Calculated properties

When MgPt2Ni [P4/mmm] (spins ferromagnetic) is calculated with HSEsol, the net magnetic moment μ is 0.37 μ_B/atom.
We ran HSE03 on HfZr2S3Se3 [#8] (biaxially strained by +0.8% in the (001) plane) and found that its calculated smallest valence-to-conduction band gap at the same k-point is 1.448 eV.
We ran HSE06 hybrid DFT on Ti6CSb [#148] and found that its calculated E_g is 0.00 eV.
When Pb2BiNbO6 [#146] is calculated with r²SCAN+rVV10, the m_e* is 0.83 mₑ.
We ran DFT (PBEsol) on Al6NAs5 [#146] and found that its calculated E_g is 0.37 eV.
When aluminium [#205] is calculated with HSE12s, the calculated E_g is 0.00 eV. When Al (phase not stated) is measured, the band gap is 0 eV (a metal, no gap).
When ZnY2GeN4 [#121] is calculated with B1WC, the calculated E_g is 1.84 eV.
When CsMnSb [#129] (same cell size and shape as RbMnSb) is calculated with DFT (PBEsol), the largest on-site spin moment is 3.732 Bohr magnetons, the magnetocrystalline anisotropy energy (positive for an easy axis) is 0.148 meV atom⁻¹, the MAE density (easy axis if positive) is 0.796 MJ/m³ and the orbital magnetic moment of the most magnetic element is 0.045 Bohr magnetons. When unstrained CsMnSb (P4/nmm) is measured, the ordered moment is 4.31 μB (for Mn, at 10 K, by neutron diffraction).
We ran r²SCAN+D3(BJ) on C15H26O3S [#1] (under 0.5 GPa) (remark: doubtful: the cell isn't fully relaxed) and found that its calculated smallest valence-to-conduction band gap at the same k-point is 4.818 eV.
When Mo2IrAg2Pt3 [#25] (same cell size and shape as Mo2IrCo2Pt3) is calculated with PET-OMat-S (machine-learned potential), the B_0 is 348 GPa.
When Be2Si2PAs3 [#5] is calculated with r2SCAN meta-GGA, the formation enthalpy is -0.33 eV atom⁻¹.
We ran DFT (PBEsol) on Y3InN2 [#194] (under 16 GPa) and found that its average DOS within approximately ±0.4 eV of the Fermi level is 0.422 states/eV per atom.
When PbInAsSe [#160] is calculated with SevenNet-0 (machine-learned potential), the lowest optical phonon frequency at Γ (imaginary shown as negative) is 26.51 cm-1.
We ran SevenNet-l3i5 (machine-learned potential) on LaMn2 [#227] (remark: not the ground state) and found that its lowest optical phonon frequency at Γ (imaginary shown as negative) is -117.5 cm-1.
We ran PET-OMat-S (machine-learned potential) on SnGePb8 [#44] (remark: without LO-TO splitting) and found that its highest phonon wavenumber at q = 0 (without LO–TO splitting) is 153 cm-1.
We ran PET-OMat-S (machine-learned potential) on ScRhH6 [#166] and found that its lowest optical phonon frequency at Γ (imaginary shown as negative) is -100.1 cm-1.
We ran DFT (PBEsol) on Cd4Sn3S2Te5 [#8] (remark: doubtful: the result may have an error that comes from the set-up or the analysis) and found that its ⟨d_NN⟩ (Cd site, 6-fold coordination) is 3.135 Å.
When Sc2Rh4ZnAl [#123] is calculated with r2SCAN meta-GGA, the C33 is 281.2 GPa, the C44 is 80.53 GPa, the Hill-averaged Poisson ratio is 0.299, the speed of sound (longitudinal, polycrystalline) is 5.801 km s⁻¹, the polycrystalline shear wave velocity is 3.106 km s⁻¹ and the Debye temperature derived from elastic moduli is 420.7 K.
We ran AM05 on Y3Ni2Hg3 [#189] (remark: doubtful: it includes the strain energy of another functional's geometry) and found that its formation enthalpy is -0.50 eV atom⁻¹.
When zinc-blende manganese mononitride is calculated with HSE06 hybrid DFT (remark: doubtful), the calculated E_g is 0.48 eV.
We ran SOGGA on SrNiPdSi [#160] and found that its average DOS within approximately ±0.2 eV of the Fermi level is 0.555 states/eV per atom and its Fermi-surface average of v_F is 5.717 10⁵ m/s.
We ran HSE06+D3 on C6H6N4O2 [#2] (biaxially strained by -3% in the (001) plane) and found that its cell volume per atom is 9.0 A^3/atom. Experiment gives unstrained C6H6N4O2 (P-1) a volume of 9.31 Å³/atom (153 K, diffraction).
We ran vdW-DF-C09 on BaZn2P2 [#164] and found that its cell volume per atom is 21.7 A^3/atom. Experiment gives BaZn2P2 (I4/mmm) a volume of 21.37 Å³/atom (diffraction).
When TiIr [P4/mmm] (-0.8% uniaxial strain along [001]) is calculated with r2SCAN meta-GGA, the lattice parameter a is 2.928 Å, the lattice constant c is 3.460 Å, the mass density is 13.44 g/cm³, the mean nearest-neighbor separation is 2.698 Å, the minimum first-shell distance around Ir is 2.698 Å and the maximum first-shell bond length around iridium is 2.928 Å. In the lab, unstrained TiIr (tetragonally distorted CsCl type, P4/mmm) shows a = 2.915, c = 3.468 Å.